1. CrSiO3 (#69): r²SCAN+U largest atom-resolved magnetic moment 2.90 μB, saturation magnetization 0.00 T, energy advantage of parallel spin alignment over the best alternative arrangement -199 meV per magnetic atom
2. CrSBr (Pmmn): r²SCAN+rVV10 (remark: the magnetic order is undecided) largest atom-resolved magnetic moment 2.78 μB, saturation magnetization 0.52 T, energy advantage of parallel spin alignment over the best alternative arrangement 0.0 meV per magnetic atom; vs experiment: ordered moment = 3.09 μB (orthorhombic FeOCl-type, for Cr, 1.8 K, neutron powder diffraction), saturation moment per atom = 0.9167 μB (orthorhombic layered van der Waals, single crystal, in a saturating field, magnetization)
3. low-temperature phase BiMn (#194): r²SCAN largest atom-resolved magnetic moment 4.13 μB, saturation magnetization 0.94 T, absolute spin polarisation at the Fermi level 22 %, energy advantage of parallel spin alignment over the best alternative arrangement 101 meV per magnetic atom; vs experiment: ordered moment = 4 μB (low-temperature phase, NiAs type, for Mn, 10 K, neutron diffraction), saturation magnetisation = 0.78 T (anisotropic permanent magnet sample)
4. Pd2Ti4La (#166): r²SCAN (remark: the magnetic order is undecided) largest atom-resolved magnetic moment 0.61 μB, saturation magnetization 0.00 T, absolute spin polarisation at the Fermi level 0.00 %, energy advantage of parallel spin alignment over the best alternative arrangement -4 meV per magnetic atom
5. InCu2La3O9 (#165): r²SCAN+U largest atom-resolved magnetic moment 0.89 μB, saturation magnetization 0.00 T, energy advantage of parallel spin alignment over the best alternative arrangement -237 meV per magnetic atom
6. Mo6In5Fe4NaO32 (#1): r²SCAN+U largest atom-resolved magnetic moment 3.81 μB, saturation magnetization 0.00 T, energy advantage of parallel spin alignment over the best alternative arrangement -203 meV per magnetic atom
7. orthorhombic AlFeO3: r²SCAN+U largest atom-resolved magnetic moment 3.86 μB, saturation magnetization 0.00 T, energy advantage of parallel spin alignment over the best alternative arrangement -174 meV per magnetic atom; vs experiment: saturation moment per atom = 0.08 μB (orthorhombic, powder, approximate, spontaneous magnetization per Fe)
8. Co8Tl3KS8 (#123): r²SCAN largest atom-resolved magnetic moment 2.18 μB, saturation magnetization 0.00 T, absolute spin polarisation at the Fermi level 0.00 %, energy advantage of parallel spin alignment over the best alternative arrangement -6 meV per magnetic atom
9. CuCr2As2 (#156): r²SCAN+rVV10 largest atom-resolved magnetic moment 3.21 μB, saturation magnetization 0.01 T, absolute spin polarisation at the Fermi level 5 %, energy advantage of parallel spin alignment over the best alternative arrangement -87 meV per magnetic atom
10. SnCu2O4 (#2): r²SCAN+U largest atom-resolved magnetic moment 0.67 μB, saturation magnetization 0.00 T, energy advantage of parallel spin alignment over the best alternative arrangement -5.5 meV per magnetic atom
11. Sn2Ru4FeMn (#123): r²SCAN largest atom-resolved magnetic moment 3.67 μB, saturation magnetization 0.00 T, absolute spin polarisation at the Fermi level 0.00 %, energy advantage of parallel spin alignment over the best alternative arrangement -12 meV per magnetic atom
12. Sc2FeCuO6 (#73): r²SCAN+U largest atom-resolved magnetic moment 3.88 μB, saturation magnetization 0.00 T, energy advantage of parallel spin alignment over the best alternative arrangement -5 meV per magnetic atom
13. NiSc2O4 (P-1): r²SCAN+U (remark: the magnetic order is undecided) largest atom-resolved magnetic moment 1.67 μB, saturation magnetization 0.10 T, energy advantage of parallel spin alignment over the best alternative arrangement -67 meV per magnetic atom
14. Mo2O5 (#2): r²SCAN+U largest atom-resolved magnetic moment 1.50 μB, saturation magnetization 0.00 T, energy advantage of parallel spin alignment over the best alternative arrangement -9 meV per magnetic atom
15. VSnO2 (#7): r²SCAN+U+rVV10 (remark: the magnetic order is undecided) largest atom-resolved magnetic moment 1.50 μB, saturation magnetization 0.00 T, absolute spin polarisation at the Fermi level 0.00 %, energy advantage of parallel spin alignment over the best alternative arrangement -5 meV per magnetic atom
16. FeCoLi4S4 (#1): r²SCAN largest atom-resolved magnetic moment 3.18 μB, saturation magnetization 0.07 T, energy advantage of parallel spin alignment over the best alternative arrangement -93 meV per magnetic atom
17. CoCuNa2F7 (#15): r²SCAN+U largest atom-resolved magnetic moment 3.05 μB, saturation magnetization 0.00 T, energy advantage of parallel spin alignment over the best alternative arrangement -37.2 meV per magnetic atom
18. MoGaFe2O6 (#146): r²SCAN+U largest atom-resolved magnetic moment 3.94 μB, saturation magnetization 0.33 T, energy advantage of parallel spin alignment over the best alternative arrangement -185.2 meV per magnetic atom
19. La2ZnNiS5 (P21): r²SCAN+rVV10 largest atom-resolved magnetic moment 1.30 μB, saturation magnetization 0.00 T, energy advantage of parallel spin alignment over the best alternative arrangement -57 meV per magnetic atom
20. Mn4As3 (#12): r²SCAN (remark: the magnetic order is undecided) largest atom-resolved magnetic moment 4.00 μB, saturation magnetization 0.41 T, absolute spin polarisation at the Fermi level 26 %, energy advantage of parallel spin alignment over the best alternative arrangement -79 meV per magnetic atom
21. MnHoPS (#129): r²SCAN+rVV10 (remark: 4f moments left out) largest atom-resolved magnetic moment 3.99 μB, saturation magnetization 0.00 T, absolute spin polarisation at the Fermi level 0.00 %, energy advantage of parallel spin alignment over the best alternative arrangement -153 meV per magnetic atom
22. FeTe2 (Pa-3): r²SCAN largest atom-resolved magnetic moment 3.18 μB, saturation magnetization 0.00 T, absolute spin polarisation at the Fermi level 0.00 %, energy advantage of parallel spin alignment over the best alternative arrangement -66 meV per magnetic atom
23. FeCuO2 (#110): r²SCAN+U largest atom-resolved magnetic moment 3.71 μB, saturation magnetization 0.00 T, energy advantage of parallel spin alignment over the best alternative arrangement -188 meV per magnetic atom; vs experiment: FeCuO2 (delafosite, R-3m): ordered moment = 4.4 μB (for Fe); FeCuO2 (delafossite, rhombohedral, R-3m): saturation moment per atom = 1.25 μB (powder, in a saturating field, 8 K, pulsed-field magnetization)
24. Mn2ZnC (P4/nmm): r²SCAN largest atom-resolved magnetic moment 3.18 μB, saturation magnetization 0.00 T, absolute spin polarisation at the Fermi level 0.00 %, energy advantage of parallel spin alignment over the best alternative arrangement -82 meV per magnetic atom